ScHf3N5 (space group Pbam) was studied in DFT-r2SCAN, where its E_f equals -1.91 eV/atom.

Within DFT-r2SCAN, Fe5Si2S (space group P4/mmm) is found to have a crystallographic density Dx of 6.50 g/cm³, an energy relative to the most stable decomposition products of 272 meV per atom, a cohesive energy of 4.49 eV/atom and a total density of states (TDOS) at EF of 0.53 per eV per atom.

Within r²SCAN+rVV10, BiCuTiO4 (space group Pmc21) is found to have a magnetic moment per atom of 0.00 μB per atom.

B6Se (space group R-3m) was studied in DFT-HSE06, where its calculated minimum direct band gap equals 2.14 eV.

Within r²SCAN+rVV10, Cs5InTe4 (space group P-42m) is found to have a crystallographic density Dx of 3.98 g/cm³ and a cohesive energy of 2.52 eV/atom.

NaHgAs (space group I4/mmm) was studied in r²SCAN+rVV10, where its volume per atom equals 33.4 Å3/atom.

The (112) surface of ScRhIr5SnB (space group Imm2) was studied in DFT-r2SCAN, where its surface energy equals 2.35 J/m².

Within DFT-r2SCAN, TiC (space group P63/mmc) is found to have a volume per atom of 10.4 Å3/atom. In the lab, TiC (Fm-3m) shows a volume of 10.13 Å³/atom (diffraction).

Within DFT-r2SCAN, Cl5YbZn (space group C2/m) is found to have an E_f of -1.91 eV/atom.

The (110) surface of rutile GeO2 (space group P42/mnm) was studied in DFT-r2SCAN, where its surface energy equals 1.20 J/m².

Within r²SCAN+rVV10, HfCO4 (space group I41/amd) is found to have a volume per atom of 9.2 Å3/atom.

Cu2ZnMn(AsO4)2 (space group C2/m) was studied in r²SCAN+U, where its energy relative to the most stable decomposition products equals 34 meV per atom.

GaInSSe (space group R3m) was studied in r²SCAN+rVV10, where its K0 equals 32 GPa.

The (010) surface of MnAl2 (space group C2/c) was studied in DFT-r2SCAN, where its work function Φ equals 3.89 eV.

AsHfLaO6 (space group P-1) was studied in r²SCAN+rVV10, where its crystallographic density Dx equals 6.90 g/cm³, its energy relative to the most stable decomposition products equals 112 meV per atom and its cohesive energy equals 6.40 eV/atom.

Within DFT-r2SCAN, Ag2AlGaO4 (space group Pbcn) is found to have a volume per atom of 11.5 Å3/atom.

Gd2Mg2O5 (space group R-3m) was studied in DFT-r2SCAN, where its volume per atom equals 13.2 Å3/atom.

Within r²SCAN+rVV10, AlTiSe3 (space group Pnma) is found to have a crystallographic density Dx of 4.30 g/cm³, an energy relative to the most stable decomposition products of 35 meV per atom, a cohesive energy of 4.50 eV/atom and a total density of states (TDOS) at EF of 0.16 per eV per atom.

Within DFT-r2SCAN, Ca2Ag2SiO5 (space group P21/m) is found to have a magnetic moment per atom of 0.00 μB per atom.

InNi3P5 (space group P2_12_12_1) was studied in r²SCAN+rVV10, where its volume per atom equals 14.4 Å3/atom.

InN5Ti3 (space group P-1) was studied in DFT-r2SCAN, where its crystallographic density Dx equals 5.32 g/cm³, its energy relative to the most stable decomposition products equals 86 meV per atom and its cohesive energy equals 5.75 eV/atom.

Within DFT-r2SCAN, MnMoSi (space group Pnma) is found to have a crystallographic density Dx of 7.32 g/cm³, a cohesive energy of 4.87 eV/atom and a total density of states (TDOS) at EF of 0.364 per eV per atom.

CuMg3NiV (space group F-43m) was studied in DFT-r2SCAN, where its crystallographic density Dx equals 4.20 g/cm³, its energy relative to the most stable decomposition products equals 73 meV per atom, its cohesive energy equals 3.11 eV/atom and its total density of states (TDOS) at EF equals 0.34 per eV per atom.

CoS6Sc2Sr (space group Cm) was studied in DFT-r2SCAN (remark: the magnetic order is undecided), where its largest atomic magnetic moment equals 1.01 Bohr magnetons, its μ_0M_s equals 0.00 T, its Fermi-level spin polarization magnitude equals 0.00 % and its lowest energy among non-FM spin configurations, referenced to FM equals -2 meV per magnetic atom.